We ran mBJ on ordered HgIn$_{1.5}$Ga$_{0.5}$Se$_4$ in C2 and found that its theoretical band-gap energy is 1.6 eV. We ran WC on the (110) surface of TiTaRu2 in P4/mmm (4.3 Å film) and found that its theoretical band-gap energy is 0.0 eV. We ran DFT-LDA on a freestanding sheet of ordered GeS$_{0.5}$Se$_{0.5}$ in P2$_1$/m (2L) and found that its theoretical band-gap energy is 0.8 eV. Experiment gives bulk GeS0.5Se0.5 (alloy, Pnma) a band gap of 1.28 eV (optical absorption). We ran HSE on zinc-blende GaN in F-43m and found that its theoretical band-gap energy is 2.8 eV. Measurements on it find a band gap of 3.28 eV.